1. orthorhombic Ti-Ta-Nb-Ru compound TiTaNbRu3 [No. 25], -1.5% (001) biaxial strain: PET-OMAD-S (machine-learned potential) mean atomic volume 15 Å^3/atom
2. hexagonal Hf-Cu compound HfCu [No. 187]: PBEsol mean atomic volume 17 Å^3/atom
3. rock-salt CsH: PBE mean atomic volume 33 Å^3/atom [expt.: volume 32.40 Å³/atom (diffraction)]
4. trigonal Ru-Rh-Co compound RuRhCo8 [No. 156]: MACE-MPA-0 (machine-learned potential) mean atomic volume 12 Å^3/atom
5. Hf3ZrN4 [Imm2], -2% uniaxial strain along [010]: PBE mean atomic volume 12 Å^3/atom
6. fluorite-type CoSi2: PET-OMat-S (machine-learned potential) mean atomic volume 13 Å^3/atom [expt.: volume 12.87 Å³/atom (diffraction)]
7. trigonal CoPtAsI [No. 156]: PBE mean atomic volume 20 Å^3/atom
8. monoclinic In4ISe2S [No. 8], under an applied pressure of 2 GPa: rev-vdW-DF2 mean atomic volume 27 Å^3/atom